Calculated properties

Br substituting for Te (site 2 of 3) in PtPd2Te6 (P-3m1) (1 in 24) was studied in r2SCAN, where its electronic density of states near the Fermi level (within about 0.4 eV) equals 0.438 states/eV per atom.
Within PET-OMat-S (machine-learned potential), the Pt_Ir defect in MgIrP (No. 14) (1 in 8) is found to have a substitution energy E_sub of 0.0 eV.
FeCo4Ni4 (No. 139) was studied in r2SCAN, where its volume equals 11 A^3/atom.
CsRb2CdF5 (No. 71) was studied in SCAN (remark: doubtful: it includes the strain energy of another functional's geometry), where its formation energy equals -2.8 eV/atom.
Rh4ScSn7 (Immm) (close pair) was studied in SevenNet-0 (machine-learned potential), where its pair interaction energy E_int (negative values indicate attraction) equals 0.087 eV.
the Hf4CuGa(101) surface (No. 124) (6.1 Å film) was studied in HSE06, where its calculated electronic band gap equals 0.0 eV.
The Vac_Se^{0} defect (next to 1 Cd and 3 Zn) in ordered Cd0.25Zn0.75Se (No. 25) (32-atom cell) was studied in HSE06, where its calculated width of the largest electronic gap close to EF equals 2.227 eV and its calculated energy separation between the highest filled and lowest empty states equals 2.227 eV. In experiments on Cd0.25Zn0.75Se (alloy, F-43m), the band gap is 2.46 eV (film, 15 K, photoluminescence).
Within PBEsol, the Ge_Ga defect in a sheet of GaBNP (1 in 8) is found to have a work function Φ of 3.6 eV.
Within HSE06, the (100) surface of Ga4AlSb5 (I-4) (14.5 Å film) is found to have an ionization energy of 5.1 eV.
the LaRuPdSi2(100) surface (No. 119) (12.3 Å film) was studied in HSE06, where its calculated electronic band gap equals 0.0 eV.
Within r2SCAN, B2 PdAl (Pm-3m) is found to have an electronic density of states near the Fermi level (within about 0.4 eV) of 0.302 states/eV per atom.
The Ge_In defect (site 3 of 3) in Cu4In3AlSe8 (No. 1) (1 in 6) was studied in HSE06, where its calculated energy separation between the highest filled and lowest empty states equals 0.000 eV.